Formula & Space group & Case & Theory & Remark & Result & experiment \\
\hline
Zr2Si & I4/mcm & As substituting for Si, 1 in 8 & DFT (PBEsol) & - & D(E) averaged from about 0.4 eV below to about 0.4 eV above E$_{F}$ 0.533 states/eV per atom & - \\
Li4H3ZnN3 & Imm2 & C substituting for N (site 1 of 2), 8.33% C & DFT (PBE) & - & net spin magnetisation per cell 1 μ_B; largest atomic spin magnetic moment 0.329 μ_B & - \\
WTaS$_{3}$Se & P3m1, no. 156 & substitutional antimony on the sulfur site (site 2 of 3), 1 in 12 & DFT-LDA & doubtful & D(E) averaged from about 0.4 eV below to about 0.4 eV above E$_{F}$ 0.462 states/eV per atom & - \\
ordered In$_{0.5}$Sc$_{0.25}$Al$_{0.25}$N & P2/m, no. 10 & - & DFT (PBE) & doubtful & average high-frequency dielectric constant 9.005; isotropically averaged refractive index n(λ → ∞) 3.001 & - \\
TaN & P$\bar{3}$m1, no. 164 & substitutional carbon on the nitrogen site, under -1.5% of biaxial strain in the (0001) plane, 1 in 18 & DFT (PBEsol) & - & ΔE$_{sub}$ 1.73 eV & - \\
beta-V$_{2}$O$_{5}$ & - & 2D slab, 1 layer & optB88-vdW & - & IP 8.94 eV & - \\
Ti$_{2}$C & Fd$\bar{3}$m, no. 227 & - & r2SCAN meta-GGA & - & D(E) averaged from about 0.4 eV below to about 0.4 eV above E$_{F}$ 0.512 states/eV per atom & - \\
Mg4ZnO5 & Immm & (001) surface, 22.4 Å film & rigid-ion Morse (force field) & - & surface energy per unit area 2.04 J m⁻² & - \\
B$_{6}$N$_{3}$AsP$_{2}$ & P31m, no. 157 & - & PET-OMat-S (machine-learned potential) & - & bulk modulus K 200 GPa & - \\
ordered Sr$_{0.5}$Ca$_{0.5}$TiO$_{3}$ & Fm$\bar{3}$m, no. 225 & - & revPBE & - & calculated bandgap 1.94 eV & - \\
ordered LaSc$_{4}$Al$_{0.5}$In$_{0.5}$N$_{6}$ & C2/m, no. 12 & - & DFT (PBEsol) & - & ΔH$_{f}$ -1.58 eV/atom & - \\
ThO2 & I4/mmm & F substituting for O, under -2% of biaxial strain in the (001) plane, 1 in 16 & r2SCAN+D3(BJ)-ATM & - & calculated largest energy gap near the Fermi level 4.651 eV; calculated energy separation between the highest filled and lowest empty states 0.000 eV & undoped ThO2 (fluorite (cubic), Fm-3m): band gap 5.4 eV (single crystal, spectroscopic ellipsometry) \\
InAlGaN3 & Cm & - & DFT (PBE) & - & calculated bandgap 1.31 eV & - \\
beta-tin-type InSb & I-4m2 & (100) surface, 17.4 Å film & DFT (PBEsol) & - & D(E) averaged from about 0.2 eV below to about 0.2 eV above E$_{F}$ 0.434 states/eV per atom & - \\
1T'-MoTe$_{2}$ & - & 2D slab, 1 layer & r2SCAN+rVV10 & - & D(E) averaged from about 0.2 eV below to about 0.2 eV above E$_{F}$ 0.228 states/eV per atom & - \\
ordered SrHf$_{0.25}$Zr$_{0.75}$O$_{3}$ & P4/m, no. 83 & - & MACE-MPA-0+D3(BJ) (machine-learned potential) & - & average volume per atom 14.0 Å³ per atom & - \\
Al$_{12}$W & Im$\bar{3}$, no. 204 & substitutional germanium on the aluminum site, 1 in 24 & r2SCAN meta-GGA & - & D(E) averaged from about 0.4 eV below to about 0.4 eV above E$_{F}$ 0.289 states/eV per atom & - \\
ordered Ga$_{0.25}$Al$_{0.75}$ & C2/m, no. 12 & - & DFT (PBE) & - & shortest interatomic distance 2.852 Å & - \\
stannite-type HgCu$_{2}$GeS$_{4}$ & - & substitutional zinc on the mercury site, 1 in 4 & r2SCAN0 & - & calculated largest energy gap near the Fermi level 2.154 eV; calculated energy separation between the highest filled and lowest empty states 2.154 eV & undoped HgCu2GeS4 (high-temperature orthorhombic, Pmn21): band gap 1.6 eV \\
Al$_{6}$Ga$_{4}$In$_{2}$As$_{3}$P$_{9}$ & P1, no. 1 & - & DFT (PBEsol) & - & calculated density 3.741 g cm⁻³; mean nearest-neighbour distance 2.385 Å; lattice parameter along the a axis 7.885 Å; b-axis length 7.886 Å; unit-cell parameter c 10.44 Å; average bond length from As to its 4 closest atoms 2.457 Å & - \\
half-Heusler MgCuSb & F-43m & Zn substituting for Cu, 1 in 8 & revPBE & - & D(E) averaged from about 0.4 eV below to about 0.4 eV above E$_{F}$ 0.160 states/eV per atom & - \\
rutile-type IrO$_{2}$ & - & (110) facet, 12.8 Å film & DFT (PBE) & - & work function φ 6.01 eV & - \\
AuAgCs$_{2}$I$_{3}$Cl$_{3}$ & Fmm2, no. 42 & - & MACE-MPA-0+D3(BJ) (machine-learned potential) & - & average volume per atom 35.7 Å³ per atom & - \\
wurtzite InAs & - & (10$\bar{1}$0) facet, 3.8 Å film & DFT (PBE) & - & mean nearest-neighbour distance 2.641 Å; film thickness (nucleus to nucleus) 2.048 Å; shortest interatomic distance 2.641 Å & - \\